Computed values

HSE06 predicts that Na2O2Zn (I4/mmm, No. 139) has a computed smallest direct gap of 3.309 eV.

HSE06 predicts that YVO4 (yttrium vanadate) (I4_1/amd, No. 141) (external pressure of 6 GPa) has a computed smallest direct gap of 4.500 eV. Measurements on YVO4 (zircon, I41/amd) at ambient pressure find a band gap of 3.8 eV (single crystal, optical absorption and reflectance).

HSE06 predicts that CFO3RbSr (P-6m2, No. 187) has a computed smallest direct gap of 5.949 eV.

HSE06 gives Mg2OTe3 (P2_1, No. 4) a computed smallest direct gap of 1.987 eV.

WC gives InNa3P2 (Ibam, No. 72) (biaxial ε_∥ = -3%, (001) plane) a computed smallest direct gap of 0.837 eV. When unstrained InNa3P2 (P21/c) is measured, the band gap is 1.37 eV (powder, UV-Vis reflectance).

r²SCAN gives Ag3As2FrRb2 (R-3m, No. 166) (in the unit cell of FrRb2Ag3Sb2) a computed smallest direct gap of 1.715 eV.

N12-SX predicts that 1T-HfS2 (P-3m1) has a computed smallest direct gap of 2.849 eV.

HSE06 gives ZnSnAs2 (zinc tin diarsenide) (P-4m2, No. 115) a computed smallest direct gap of 0.435 eV and an energy relative to the I-42d phase of 5.45 meV per atom. Experiment gives ZnSnAs2 (I-42d) a band gap of 0.7 eV.

mBEEF predicts that Ba3CaTe4 (Cmmm) (+2% biaxial strain in the (001) plane) has a computed smallest direct gap of 2.268 eV.

HSE06 gives ordered Sc0.5Al0.5N (Pmc2_1, No. 26) (under uniaxial strain of -0.75% in the [010] direction) a computed smallest direct gap of 3.467 eV.

LDA predicts that AgGeHgNaSSe3 (P1, No. 1) (+2% biaxial (010) strain at constant perpendicular cell length) (remark: doubtful: the gap is so narrow that the bands may be crossed or inverted) has a computed smallest direct gap of 0.191 eV.

PBE0-1/3 predicts that Ga2CO (P-4m2) has a computed smallest direct gap of 3.221 eV.

HISS gives Mg2V2O7 (magnesium pyrovanadate) (P-1, No. 2) (under uniaxial strain of +1.6% in the [100] direction) a computed smallest direct gap of 5.013 eV.

r2SCAN0+SOC predicts that ordered CdS0.5Se0.25Te0.25 (R3m, No. 160) has a computed smallest direct gap of 1.349 eV.

r2SCANh predicts that Ca2Zn2AsS2Cl (Imm2) has a computed smallest direct gap of 1.536 eV.

HSE06 predicts that F5FrPb2 (I4/mmm, No. 139) has a computed smallest direct gap of 4.875 eV, a m_h* (harmonic average over directions) of 0.707 m_e, a single-crystal elastic constant C11 of 87.83 GPa, a single-crystal elastic constant C12 of 33.37 GPa, a single-crystal elastic constant C13 of 3.49 GPa and a single-crystal elastic constant C33 of 14.56 GPa.

r2SCANh predicts that ordered GaP0.2As0.8 (I-4m2, No. 119) has a computed smallest direct gap of 1.687 eV. As measured, GaP0.2As0.8 (alloy, F-43m) has a band gap of 1.62 eV (300 K).

r²SCAN gives RbHI2 (I4/mcm) (on the lattice of CsHI2) a computed smallest direct gap of 4.279 eV.

PBEsol gives ordered In0.5Al0.5Sb (P-4m2, No. 115) (external pressure of 1 GPa) a computed smallest direct gap of 0.623 eV.

vdW-DF3-opt2 predicts that AsCa2PS6 (R3, No. 146) (biaxial ε_∥ = +0.5%, (0001) plane) has a computed smallest direct gap of 2.203 eV.

evGW@r2SCAN predicts that BrCl2HRb4 (P2/m, No. 10) (under uniaxial strain of -1% in the [100] direction) has a computed smallest direct gap of 7.175 eV.

PBE0 gives AgAlSe2 (silver aluminum diselenide) (P3m1, No. 156) a computed smallest direct gap of 2.693 eV. When AgAlSe2 (chalcopyrite, I-42d) is measured, the band gap is 2.55 eV.

HSE06 predicts that Cd2Mg5Se7 (R3m, No. 160) has a computed smallest direct gap of 2.610 eV.

r²SCAN predicts that Cd4PbSe5 (I-4, No. 82) has a computed smallest direct gap of 1.978 eV.